At the r²SCAN level, Ag2HgGeS4 [Pc] shows a bulk modulus K of 57 GPa. According to r²SCAN, chromium diboride [Pmmn] has a bulk modulus K of 225 GPa. In the lab, CrB2 (P6/mmm) shows a bulk modulus of 240.2 GPa (single crystal, 300 K, rectangular parallelepiped resonance). At the r²SCAN level, Ca2BN2H [Pnma] shows a bulk modulus K of 75 GPa. According to r²SCAN, magnesium bismuthate [Pbcn] has a bulk modulus K of 137 GPa.